Computed values

formula; symmetry; case; method; result; observed
LaPaN₂Se; I4mm; temperature: 300; Boltzmann equation in PET-MAD, on a structure that the potential relaxed and DFT didn't; "mean lattice thermal conductivity at 300 K by the Boltzmann equation in a learned potential 7.32 W/(m K); lattice thermal conductivity in its best direction at 300 K by the Boltzmann equation in a learned potential 10.17 W/(m K); lattice thermal conductivity in its worst direction at 300 K by the Boltzmann equation in a learned potential 1.62 W/(m K); ratio of the best direction's lattice thermal conductivity to the worst's at 300 K by the Boltzmann equation in a learned potential 6.28; mean lattice thermal conductivity with one isotope of each element at 300 K by the Boltzmann equation in a learned potential 7.36 W/(m K); mean width of the phonons, as a share of their frequency, at 300 K by the Boltzmann equation in a learned potential 1.8 %"; -
PtSnS (platinum tin sulfide); Pca2₁; temperature: 300; Boltzmann equation in PET-MAD, on a structure that the potential relaxed and DFT didn't; "mean lattice thermal conductivity at 300 K by the Boltzmann equation in a learned potential 16.02 W/(m K); lattice thermal conductivity in its best direction at 300 K by the Boltzmann equation in a learned potential 17.14 W/(m K); lattice thermal conductivity in its worst direction at 300 K by the Boltzmann equation in a learned potential 13.96 W/(m K); ratio of the best direction's lattice thermal conductivity to the worst's at 300 K by the Boltzmann equation in a learned potential 1.23; mean lattice thermal conductivity with one isotope of each element at 300 K by the Boltzmann equation in a learned potential 16.70 W/(m K); mean width of the phonons, as a share of their frequency, at 300 K by the Boltzmann equation in a learned potential 0.3 %"; -
NaBi2InO6; P3; temperature: 300; Boltzmann equation in PET-MAD, on a structure that the potential relaxed and DFT didn't; "mean lattice thermal conductivity at 300 K by the Boltzmann equation in a learned potential 1.34 W/(m K); mean lattice thermal conductivity with one isotope of each element at 300 K by the Boltzmann equation in a learned potential 1.34 W/(m K); mean width of the phonons, as a share of their frequency, at 300 K by the Boltzmann equation in a learned potential 5.5 %; share of the lattice thermal conductivity that is tunnelling between modes at 300 K by the Boltzmann equation in a learned potential 38 %; share of the heat-carrying phonons' scattering that is by four-phonon collisions at 300 K by the Boltzmann equation in a learned potential 13 %; free path beyond which half of the heat is carried at 300 K by the Boltzmann equation in a learned potential 14.5 nm"; -
KAlSe₂ (potassium aluminum selenide); C2/c; temperature: 300; Boltzmann equation in PET-MAD, on a structure that the potential relaxed and DFT didn't; "mean lattice thermal conductivity at 300 K by the Boltzmann equation in a learned potential 0.86 W/(m K); lattice thermal conductivity in its best direction at 300 K by the Boltzmann equation in a learned potential 1.70 W/(m K); lattice thermal conductivity in its worst direction at 300 K by the Boltzmann equation in a learned potential 0.41 W/(m K); ratio of the best direction's lattice thermal conductivity to the worst's at 300 K by the Boltzmann equation in a learned potential 4.13; mean lattice thermal conductivity with one isotope of each element at 300 K by the Boltzmann equation in a learned potential 0.87 W/(m K); mean width of the phonons, as a share of their frequency, at 300 K by the Boltzmann equation in a learned potential 7.6 %"; -
RaSrAs2; P-62m; temperature: 300; Boltzmann equation in PET-MAD, on a structure that the potential relaxed and DFT didn't; "mean lattice thermal conductivity at 300 K by the Boltzmann equation in a learned potential 1.22 W/(m K); lattice thermal conductivity in its best direction at 300 K by the Boltzmann equation in a learned potential 1.27 W/(m K); lattice thermal conductivity in its worst direction at 300 K by the Boltzmann equation in a learned potential 1.20 W/(m K); ratio of the best direction's lattice thermal conductivity to the worst's at 300 K by the Boltzmann equation in a learned potential 1.06; mean lattice thermal conductivity with one isotope of each element at 300 K by the Boltzmann equation in a learned potential 1.23 W/(m K); mean width of the phonons, as a share of their frequency, at 300 K by the Boltzmann equation in a learned potential 2.9 %"; -
CdSiP₂O₈; C2/m; temperature: 300; Boltzmann equation in PET-MAD (on a structure that the potential relaxed and DFT didn't); "mean lattice thermal conductivity at 300 K by the Boltzmann equation in a learned potential 4.10 W/(m K); lattice thermal conductivity in its best direction at 300 K by the Boltzmann equation in a learned potential 6.80 W/(m K); lattice thermal conductivity in its worst direction at 300 K by the Boltzmann equation in a learned potential 1.70 W/(m K); ratio of the best direction's lattice thermal conductivity to the worst's at 300 K by the Boltzmann equation in a learned potential 4.07; mean lattice thermal conductivity with one isotope of each element at 300 K by the Boltzmann equation in a learned potential 4.10 W/(m K); mean width of the phonons, as a share of their frequency, at 300 K by the Boltzmann equation in a learned potential 2.9 %"; -
AlTaO₄ (aluminum tantalum oxide); P2/c; temperature: 300; Boltzmann equation in PET-MAD, on a structure that the potential relaxed and DFT didn't; "mean lattice thermal conductivity at 300 K by the Boltzmann equation in a learned potential 11.32 W/(m K); lattice thermal conductivity in its best direction at 300 K by the Boltzmann equation in a learned potential 14.17 W/(m K); lattice thermal conductivity in its worst direction at 300 K by the Boltzmann equation in a learned potential 7.74 W/(m K); ratio of the best direction's lattice thermal conductivity to the worst's at 300 K by the Boltzmann equation in a learned potential 1.83; mean lattice thermal conductivity with one isotope of each element at 300 K by the Boltzmann equation in a learned potential 11.33 W/(m K); mean width of the phonons, as a share of their frequency, at 300 K by the Boltzmann equation in a learned potential 1.3 %"; AlTaO4 (C2/m): thermal conductivity 3.9 W/(m K) (polycrystal, 94.5% dense, 298 K, laser flash with DSC heat capacity)
MgZn₂P₂ (magnesium zinc phosphide); P3̄m1; temperature: 300, grain: 50; Boltzmann equation in PET-MAD (on a structure that the potential relaxed and DFT didn't); "mean lattice thermal conductivity at 300 K by the Boltzmann equation in a learned potential 3.10 W/(m K); lattice thermal conductivity in its best direction at 300 K by the Boltzmann equation in a learned potential 3.30 W/(m K); lattice thermal conductivity in its worst direction at 300 K by the Boltzmann equation in a learned potential 2.80 W/(m K); ratio of the best direction's lattice thermal conductivity to the worst's at 300 K by the Boltzmann equation in a learned potential 1.18; mean lattice thermal conductivity with one isotope of each element at 300 K by the Boltzmann equation in a learned potential 3.20 W/(m K); mean width of the phonons, as a share of their frequency, at 300 K by the Boltzmann equation in a learned potential 4.5 %"; -
NaCo₂AuO₄ (sodium cobalt gold oxide); P3̄m1; temperature: 300; Boltzmann equation in PET-MAD, on a structure that the potential relaxed and DFT didn't; "mean lattice thermal conductivity at 300 K by the Boltzmann equation in a learned potential 43.99 W/(m K); lattice thermal conductivity in its best direction at 300 K by the Boltzmann equation in a learned potential 61.96 W/(m K); lattice thermal conductivity in its worst direction at 300 K by the Boltzmann equation in a learned potential 8.04 W/(m K); ratio of the best direction's lattice thermal conductivity to the worst's at 300 K by the Boltzmann equation in a learned potential 7.71; mean lattice thermal conductivity with one isotope of each element at 300 K by the Boltzmann equation in a learned potential 44.02 W/(m K); mean width of the phonons, as a share of their frequency, at 300 K by the Boltzmann equation in a learned potential 0.6 %"; -
CaRh2SnO6; C2/m; temperature: 300; Boltzmann equation in PET-MAD, on a structure that the potential relaxed and DFT didn't; "mean lattice thermal conductivity at 300 K by the Boltzmann equation in a learned potential 15.24 W/(m K); lattice thermal conductivity in its best direction at 300 K by the Boltzmann equation in a learned potential 22.06 W/(m K); lattice thermal conductivity in its worst direction at 300 K by the Boltzmann equation in a learned potential 4.93 W/(m K); ratio of the best direction's lattice thermal conductivity to the worst's at 300 K by the Boltzmann equation in a learned potential 4.48; mean lattice thermal conductivity with one isotope of each element at 300 K by the Boltzmann equation in a learned potential 15.56 W/(m K); mean width of the phonons, as a share of their frequency, at 300 K by the Boltzmann equation in a learned potential 1.0 %"; -
Y₂Mg₂ZnN₄ (yttrium magnesium zinc nitride); R3̄m; temperature: 300; Boltzmann equation in PET-MAD, on a structure that the potential relaxed and DFT didn't; "mean lattice thermal conductivity at 300 K by the Boltzmann equation in a learned potential 9.47 W/(m K); lattice thermal conductivity in its best direction at 300 K by the Boltzmann equation in a learned potential 11.52 W/(m K); lattice thermal conductivity in its worst direction at 300 K by the Boltzmann equation in a learned potential 5.37 W/(m K); ratio of the best direction's lattice thermal conductivity to the worst's at 300 K by the Boltzmann equation in a learned potential 2.15; mean lattice thermal conductivity with one isotope of each element at 300 K by the Boltzmann equation in a learned potential 9.74 W/(m K); mean width of the phonons, as a share of their frequency, at 300 K by the Boltzmann equation in a learned potential 1.3 %"; -
ZrOSe; P2₁3; temperature: 300; Boltzmann equation in PET-OMAD (on a structure that the potential relaxed and DFT didn't); "mean lattice thermal conductivity at 300 K by the Boltzmann equation in a learned potential 7.10 W/(m K); lattice thermal conductivity in its best direction at 300 K by the Boltzmann equation in a learned potential 7.10 W/(m K); lattice thermal conductivity in its worst direction at 300 K by the Boltzmann equation in a learned potential 7.10 W/(m K); ratio of the best direction's lattice thermal conductivity to the worst's at 300 K by the Boltzmann equation in a learned potential 1.00; mean lattice thermal conductivity with one isotope of each element at 300 K by the Boltzmann equation in a learned potential 7.30 W/(m K); mean width of the phonons, as a share of their frequency, at 300 K by the Boltzmann equation in a learned potential 0.7 %"; -
LiHgGaF6; P-31c; temperature: 300; Boltzmann equation in PET-MAD, on a structure that the potential relaxed and DFT didn't; "mean lattice thermal conductivity at 300 K by the Boltzmann equation in a learned potential 2.24 W/(m K); lattice thermal conductivity in its best direction at 300 K by the Boltzmann equation in a learned potential 2.30 W/(m K); lattice thermal conductivity in its worst direction at 300 K by the Boltzmann equation in a learned potential 2.21 W/(m K); ratio of the best direction's lattice thermal conductivity to the worst's at 300 K by the Boltzmann equation in a learned potential 1.04; mean lattice thermal conductivity with one isotope of each element at 300 K by the Boltzmann equation in a learned potential 2.24 W/(m K); mean width of the phonons, as a share of their frequency, at 300 K by the Boltzmann equation in a learned potential 5.6 %"; -
Pr₃HoO₄Te₂; P4mm; temperature: 300; Boltzmann equation in PET-OMat, on a structure that the potential relaxed and DFT didn't; "mean lattice thermal conductivity at 300 K by the Boltzmann equation in a learned potential 5.78 W/(m K); lattice thermal conductivity in its best direction at 300 K by the Boltzmann equation in a learned potential 7.95 W/(m K); lattice thermal conductivity in its worst direction at 300 K by the Boltzmann equation in a learned potential 1.45 W/(m K); ratio of the best direction's lattice thermal conductivity to the worst's at 300 K by the Boltzmann equation in a learned potential 5.49; mean lattice thermal conductivity with one isotope of each element at 300 K by the Boltzmann equation in a learned potential 5.86 W/(m K); mean width of the phonons, as a share of their frequency, at 300 K by the Boltzmann equation in a learned potential 1.5 %"; -
Ca₂CdAs₂ (calcium cadmium arsenide); Cmc2₁; temperature: 300; Boltzmann equation in PET-MAD, on a structure that the potential relaxed and DFT didn't; "mean lattice thermal conductivity at 300 K by the Boltzmann equation in a learned potential 1.52 W/(m K); lattice thermal conductivity in its best direction at 300 K by the Boltzmann equation in a learned potential 1.88 W/(m K); lattice thermal conductivity in its worst direction at 300 K by the Boltzmann equation in a learned potential 1.27 W/(m K); ratio of the best direction's lattice thermal conductivity to the worst's at 300 K by the Boltzmann equation in a learned potential 1.48; mean lattice thermal conductivity with one isotope of each element at 300 K by the Boltzmann equation in a learned potential 1.53 W/(m K); mean width of the phonons, as a share of their frequency, at 300 K by the Boltzmann equation in a learned potential 2.8 %"; -
Ba₃In₂P₄ (barium indium phosphide); C2/c; temperature: 300; Boltzmann equation in PET-MAD, on a structure that the potential relaxed and DFT didn't; "mean lattice thermal conductivity at 300 K by the Boltzmann equation in a learned potential 1.42 W/(m K); lattice thermal conductivity in its best direction at 300 K by the Boltzmann equation in a learned potential 1.58 W/(m K); lattice thermal conductivity in its worst direction at 300 K by the Boltzmann equation in a learned potential 1.25 W/(m K); ratio of the best direction's lattice thermal conductivity to the worst's at 300 K by the Boltzmann equation in a learned potential 1.26; mean lattice thermal conductivity with one isotope of each element at 300 K by the Boltzmann equation in a learned potential 1.43 W/(m K); mean width of the phonons, as a share of their frequency, at 300 K by the Boltzmann equation in a learned potential 2.0 %"; -